Calculated properties

According to r²SCAN, half-Heusler TiCoSb (F-43m) has a dω_max/dP of 3.3 cm-1/GPa, a −∂ln ν/∂ln V for the topmost phonon mode of 1.95, a lowest Grüneisen parameter among modes from 50 cm-1 upward of 1.71 and a volumetric elastic modulus of 154 GPa. At the r2SCAN+U+rVV10 level, monoclinic CoRb2I4 (P21/m) shows a dω_max/dP of 11.5 cm-1/GPa, a −∂ln ν/∂ln V for the topmost phonon mode of 0.61, a lowest Grüneisen parameter among modes from 50 cm-1 upward of 0.0 and a volumetric elastic modulus of 11 GPa. According to r2SCAN+rVV10, tetragonal silver aluminium diselenide (P42/m) has a dω_max/dP of 5.6 cm-1/GPa, a −∂ln ν/∂ln V for the topmost phonon mode of 0.19, a lowest Grüneisen parameter among modes from 50 cm-1 upward of -0.4 and a volumetric elastic modulus of 15 GPa. At the r²SCAN level, gamma-titanium monohydride (P42/mmc) shows a dω_max/dP of 11.5 cm-1/GPa, a −∂ln ν/∂ln V for the topmost phonon mode of 1.08, a lowest Grüneisen parameter among modes from 50 cm-1 upward of 0.94 and a volumetric elastic modulus of 136 GPa. According to r²SCAN, gadolinium orthoaluminate perovskite has a dω_max/dP of 6.0 cm-1/GPa, a −∂ln ν/∂ln V for the topmost phonon mode of 1.62, a lowest Grüneisen parameter among modes from 50 cm-1 upward of -1.29 and a volumetric elastic modulus of 202 GPa. Experimentally, GdAlO3 (Pnma) has a bulk modulus of 191 GPa (orthorhombic perovskite, single crystal, single-crystal XRD). At the r²SCAN level, cubic ordered W0.5Mo0.5 (Fd-3m) shows a dω_max/dP of 1.4 cm-1/GPa, a −∂ln ν/∂ln V for the topmost phonon mode of 1.89, a lowest Grüneisen parameter among modes from 50 cm-1 upward of 1.69 and a volumetric elastic modulus of 295 GPa. According to r²SCAN, hexagonal Co3Ti2Si (P63/mmc) has a dω_max/dP of 4.9 cm-1/GPa, a −∂ln ν/∂ln V for the topmost phonon mode of 2.19 and a volumetric elastic modulus of 214 GPa. According to r²SCAN, orthorhombic CoFeP (Pnma) has a dω_max/dP of 2.9 cm-1/GPa, a −∂ln ν/∂ln V for the topmost phonon mode of 1.09, a lowest Grüneisen parameter among modes from 50 cm-1 upward of 1.09 and a volumetric elastic modulus of 182 GPa. According to r²SCAN, orthorhombic AlYGeO5 (Pbam) has a dω_max/dP of 6.1 cm-1/GPa, a −∂ln ν/∂ln V for the topmost phonon mode of 1.34, a lowest Grüneisen parameter among modes from 50 cm-1 upward of 0.28 and a volumetric elastic modulus of 196 GPa. According to r²SCAN, LuNiAl2 (Cmcm) has a dω_max/dP of 4.7 cm-1/GPa, a −∂ln ν/∂ln V for the topmost phonon mode of 1.32, a lowest Grüneisen parameter among modes from 50 cm-1 upward of 0.91 and a volumetric elastic modulus of 105 GPa. At the r²SCAN level, tetragonal Cr2YSi2 (I4/mmm) shows a dω_max/dP of 5.1 cm-1/GPa, a −∂ln ν/∂ln V for the topmost phonon mode of 1.27, a lowest Grüneisen parameter among modes from 50 cm-1 upward of 1.2 and a volumetric elastic modulus of 100 GPa. At the r²SCAN level, BaGa4O7 (P63/m) shows a dω_max/dP of 9.5 cm-1/GPa, a −∂ln ν/∂ln V for the topmost phonon mode of 1.75, a lowest Grüneisen parameter among modes from 50 cm-1 upward of -0.33 and a volumetric elastic modulus of 150 GPa. According to r2SCAN+rVV10, TeF4 (P212121) has a dω_max/dP of 0.2 cm-1/GPa, a −∂ln ν/∂ln V for the topmost phonon mode of 0.01, a lowest Grüneisen parameter among modes from 50 cm-1 upward of -0.3 and a volumetric elastic modulus of 19 GPa. According to r²SCAN, tetragonal Pd7Co (I4/mmm) has a dω_max/dP of 3.0 cm-1/GPa, a −∂ln ν/∂ln V for the topmost phonon mode of 2.40, a lowest Grüneisen parameter among modes from 50 cm-1 upward of 2.3 and a volumetric elastic modulus of 178 GPa. At the r²SCAN level, cubic PdAsS (P213) shows a dω_max/dP of 2.4 cm-1/GPa, a −∂ln ν/∂ln V for the topmost phonon mode of 0.78, a lowest Grüneisen parameter among modes from 50 cm-1 upward of 0.3 and a volumetric elastic modulus of 110 GPa. According to r²SCAN, Ti5CuSb3 (P63/mcm) has a dω_max/dP of 4.8 cm-1/GPa, a −∂ln ν/∂ln V for the topmost phonon mode of 2.01, a lowest Grüneisen parameter among modes from 50 cm-1 upward of 0.9 and a volumetric elastic modulus of 128 GPa. According to r²SCAN, orthorhombic AuCa (Cmcm) has a dω_max/dP of 5.5 cm-1/GPa, a −∂ln ν/∂ln V for the topmost phonon mode of 1.50, a lowest Grüneisen parameter among modes from 50 cm-1 upward of 1.0 and a volumetric elastic modulus of 52 GPa. At the r²SCAN level, Y3CuSiS7 (P63) shows a dω_max/dP of 6.6 cm-1/GPa, a −∂ln ν/∂ln V for the topmost phonon mode of 0.85, a lowest Grüneisen parameter among modes from 50 cm-1 upward of 0.48 and a volumetric elastic modulus of 73 GPa. According to r²SCAN, cubic Ti7SiN8 (Fm-3m) has a dω_max/dP of 3.2 cm-1/GPa, a −∂ln ν/∂ln V for the topmost phonon mode of 1.41, a lowest Grüneisen parameter among modes from 50 cm-1 upward of 0.91 and a volumetric elastic modulus of 287 GPa. According to r2SCAN+rVV10, defect chalcopyrite zinc gallium telluride (I-4) has a dω_max/dP of 5.8 cm-1/GPa, a −∂ln ν/∂ln V for the topmost phonon mode of 0.99, a lowest Grüneisen parameter among modes from 50 cm-1 upward of -0.1 and a volumetric elastic modulus of 37 GPa. Measurements on ZnGa2Te4 (alloy, I-42m) find a bulk modulus of 39.8 GPa (295 K, diamond-anvil X-ray diffraction to 12.1 GPa). According to r²SCAN, ScAu2In (Fm-3m) has a dω_max/dP of 4.2 cm-1/GPa, a −∂ln ν/∂ln V for the topmost phonon mode of 2.70, a lowest Grüneisen parameter among modes from 50 cm-1 upward of 2.7 and a volumetric elastic modulus of 116 GPa. At the r²SCAN level, hexagonal beryllium monoxide (P63/m) shows a dω_max/dP of 6.8 cm-1/GPa, a −∂ln ν/∂ln V for the topmost phonon mode of 1.15, a lowest Grüneisen parameter among modes from 50 cm-1 upward of -0.55 and a volumetric elastic modulus of 180 GPa. In experiments on BeO (P63mc), the bulk modulus is 220.1 GPa (adiabatic). According to r²SCAN, ZrTiO4 (I41/a) has a dω_max/dP of 2.9 cm-1/GPa, a −∂ln ν/∂ln V for the topmost phonon mode of 0.78, a lowest Grüneisen parameter among modes from 50 cm-1 upward of -4.0 and a volumetric elastic modulus of 205 GPa. In the lab, ZrTiO4 (columbite-type (alpha-PbO2), disordered cations, Pbcn) shows a bulk modulus of 144 GPa (ceramic, 300 K, high-pressure x-ray diffraction). According to r²SCAN, LiDyS2 (R-3m) has a dω_max/dP of 6.2 cm-1/GPa, a −∂ln ν/∂ln V for the topmost phonon mode of 1.07, a lowest Grüneisen parameter among modes from 50 cm-1 upward of 0.91 and a volumetric elastic modulus of 51 GPa.